Simulation summary

Task: estimate the PBEsol result for the (100) surface of SnSi2CGe2 [Imm2] (5.8 Å film).
Answer: electron work function 4.7 eV

Task: estimate the r2SCAN result for the (11-20) surface of ZrNbCN [R3m] (8.0 Å film).
Answer: electron work function 3.1 eV

Q: What does r2SCAN give for Ga-site Zn (Zn_Ga) in rhombohedral indium gallium selenide InGaSe3 [R32] (1 of 6 replaced)?
A: The near-Fermi-level density of states (DOS, window half-width ≈ 0.4 eV) is 0.465 states/eV per atom.

Task: estimate the PET-OMat-S (machine-learned potential) result for monoclinic VMoNi4 intermetallic [C2/m].
Answer: E_f -0.2 eV/atom

Task: estimate the LDA result for a neutral vacant S site (Va_S) (next to 3 V) in hexagonal tungsten vanadium sulfide WVS4 [P-6m2] (24-atom cell, chemical potentials of the pure elements) (remark: doubtful: it includes the strain energy of another functional's geometry).
Answer: formation energy 1.9 eV

Q: What does PBE give for orthorhombic sodium lithium sulfide NaLiS3 [Cmc21] (remark: doubtful)?
A: The electron effective mass is 0.43 m_e.

In the lab, YTaO4 (P2/c) shows a formation enthalpy of -2067 kJ/mol (M' monoclinic, powder, 298 K, oxide melt solution calorimetry with literature oxide enthalpies).
Task: estimate the r2SCAN result for M'-yttrium tantalate (remark: doubtful: it includes the strain energy of another functional's geometry).
Answer: E_f -3.6 eV/atom

Task: estimate the PBE result for a neutral Al-on-Cu antisite (Al_Cu) in tetragonal CuAl3 intermetallic [P4/mmm] (32 atoms per supercell) (remark: doubtful).
Answer: near-Fermi-level density of states (DOS, window half-width ≈ 0.4 eV) 0.346 states/eV per atom

Q: What does rVV10 give for a neutral vacant Te site (Va_Te) (site 2 of 4) in monoclinic WSeTe [Cm] (24 atoms per supercell)?
A: The average outward relaxation of the first-neighbor shell around the defect is -0.126 Å and the maximum host-atom displacement Δr_max is 0.150 Å.

Task: estimate the MACE-MPA-0+D3(BJ) (machine-learned potential) result for tetragonal TiSiO4 (titanium orthosilicate) [I41md].
Answer: E_f -3.0 eV/atom

Q: What does PBE give for a neutral H interstitial defect (H_i) in cubic Ni (nickel) [Fm-3m] (27 atoms per supercell) (remark: doubtful: the k-mesh, or the interpolation on it, may be too coarse)?
A: The net spin magnetization integrated over the cell is 16.72 Bohr magnetons.

Q: What does optB88-vdW give for orthorhombic tungsten tin telluride WSnTe4 [Imma]?
A: The E_f is 0.0 eV/atom.

Q: What does PBEsol give for L21 NbRu2Al?
A: The near-Fermi-level density of states (DOS, window half-width ≈ 0.2 eV) is 0.086 states/eV per atom.

Q: What does PBE give for orthorhombic MnFeCo2 intermetallic [Imm2]?
A: The near-Fermi-level density of states (DOS, window half-width ≈ 0.2 eV) is 0.789 states/eV per atom, the average electron speed at the Fermi level is 3.192 10⁵ m/s, the spin polarization near E_F is 9.05 % and the max. atomic spin moment m_s is 2.756 Bohr magnetons.

Q: What does PBEsol give for the (0 0 1) surface plane of orthorhombic perovskite sodium zinc fluoride (8.1 Å slab)?
A: The electron affinity (EA) is 3.6 eV.

Q: What does r2SCAN+rVV10 give for 1T-titanium disulfide (remark: doubtful)?
A: The near-Fermi-level density of states (DOS, window half-width ≈ 0.4 eV) is 0.131 states/eV per atom.

Q: What does rev-vdW-DF2 give for a (110) surface slab of tin lead sulfide SnPbS2 (~12 Å thick ({100} of the parent cubic lattice), outermost Pb replaced by Cd) (remark: doubtful)?
A: The near-Fermi-level density of states (DOS, window half-width ≈ 0.2 eV) is 0.092 states/eV per atom.

Task: estimate the PBEsol result for monoclinic Cd6S4TeSe [Cm] (remark: doubtful: the cell and its end members may not have kept one structure).
Answer: mixing enthalpy with respect to C2/m Cd3S2Te and C2/m Cd3S2Se 4.815 meV per atom

Q: What does r2SCAN give for Si-site Al (Al_Si) (site 3 of 4) in orthorhombic ordered Hf0.5Ti0.5Si2 [Amm2] (x_Al = 25%)?
A: The near-Fermi-level density of states (DOS, window half-width ≈ 0.4 eV) is 0.291 states/eV per atom.

Q: What does PBEsol give for Co-site Pt (Pt_Co) (site 2 of 2) in hexagonal MgCo2 intermetallic [P63/mmc] (1 of 24 replaced)?
A: The near-Fermi-level density of states (DOS, window half-width ≈ 0.4 eV) is 1.107 states/eV per atom, the spin polarization near E_F is -48.68 %, the net spin magnetization integrated over the cell is 28.37 Bohr magnetons and the max. atomic spin moment m_s is 1.356 Bohr magnetons.

In experiments on bulk In2O3 (Ia-3), the band gap is 2.6 eV.
Task: estimate the PBE+D3 result for the (0001) surface of corundum-type In2O3 [R-3c] (9.8 Å film).
Answer: calculated E_g (direct) 1.377 eV

Task: estimate the PW91 result for Ge-site Sb (Sb_Ge) (site 2 of 3) in monoclinic ordered Ge1.5Si1.5N4 [Pm] (1 of 6 replaced) (remark: doubtful: the moment doesn't fit the electron count, so bands are partly filled on this k-mesh).
Answer: net spin magnetization integrated over the cell 0.870 Bohr magnetons and max. atomic spin moment m_s 0.160 Bohr magnetons

Q: What does PET-MAD-S 1.6 (machine-learned potential) give for monoclinic ordered Sn0.5Ge0.5S0.5Te0.5 [Cm]?
A: The E_f is -0.2 eV/atom.

Q: What does HSE06 give for the (0 1 0) surface plane of orthorhombic indium gallium antimonide In2GaSb3 [Imm2] (20.7 Å slab)?
A: The ionization energy is 4.8 eV.